{"compound": "TiCrC", "space_group": "R3m", "system": "(11-20) surface, 10.3 Å film", "method": "r2SCAN", "DOS near E_F (about ±0.2 eV) [states/eV per atom]": 0.806}
{"compound": "NbSiSb", "space_group": "P4/nmm", "method": "MACE-MPA-0 (machine-learned potential)", "G_H [GPa]": 87.66, "VRH Young's modulus [GPa]": 224.7, "elastic constant C11 [GPa]": 280.0, "elastic constant C12 [GPa]": 128.3, "elastic constant C13 [GPa]": 125.3, "elastic constant C33 [GPa]": 232.0}
{"compound": "cobaltite (CoAsS)", "method": "HSEsol", "calculated minimum vertical band gap [eV]": 2.149}
{"compound": "wolframite-type FeMoO4 (001)", "space_group": "P2/c", "system": "9.8 Å slab", "method": "r2SCAN", "DOS near E_F (about ±0.2 eV) [states/eV per atom]": 0.211, "spin polarisation of the electronic states near the Fermi level [%]": -100, "largest single-site spin moment (m_max) [Bohr magnetons]": 3.728}
{"compound": "Rb2NaMnF6", "space_group": "I4/mmm", "method": "PBEsol", "atomic volume [Å^3/atom]": 15, "measured": "volume 15.15 Å³/atom (diffraction)"}
{"compound": "Y5Ir3", "space_group": "P63/mcm", "method": "r2SCAN+rVV10", "DOS near E_F (about ±0.4 eV) [states/eV per atom]": 0.667}
{"compound": "GdPdBi", "system": "(110)-oriented film, ≈12 Å thick, Gd → Y substitution at the outermost Gd sites", "method": "HSE06", "calculated band-gap energy [eV]": 0.0}
{"compound": "Mg2Pt3Si", "space_group": "R-3m", "system": "neutral Mg antisite on the Si site (Mg_Si), calculated in a cell of 24 atoms", "method": "HSE06", "DOS near E_F (about ±0.4 eV) [states/eV per atom]": 0.187}